[DFT-LDA] orthorhombic tridymite (SiO2) in C2221: calculated direct band gap = 5.655 eV [experimental value: SiO2 (P42/mnm): optical gap = 8.75 eV (single crystal, 290 K, optical absorption threshold)]
[PBE0] tetragonal ordered Ba0.5Sr0.5HfO3 in #123: calculated direct band gap = 6.199 eV
[DFT (PBE)] monoclinic SnHfSr2O6 in #12, external pressure of 1.5 GPa: calculated direct band gap = 4.083 eV
[DFT-LDA] Hg6Si2O7, sheet, +2.4% uniaxial strain along a shortest lattice vector: calculated direct band gap = 2.392 eV
[HSE06@PBE] trigonal ordered Sn0.125Si0.875C in #156, strained +3% in shear between [0001] and [1-100]: calculated direct band gap = 3.433 eV
[HSE06@PBE] orthorhombic HfAl2CaO6 in #44, ε_[100] = +2.4%, uniaxial: calculated direct band gap = 6.002 eV
[DFT (PBE)] trigonal GaAl5Ag6O12 in #162: calculated direct band gap = 1.591 eV
[HSE06 hybrid DFT] InAlN2 in P3m1, +3% uniaxial strain along [0001]: calculated direct band gap = 1.470 eV [experimental value: Al0.5In0.5N (alloy, wurtzite, P63mc): optical gap = 2.56 eV (film, sputtered on sapphire, degenerate n-type 10^20-10^21 cm-3, Burstein-Moss shifted)]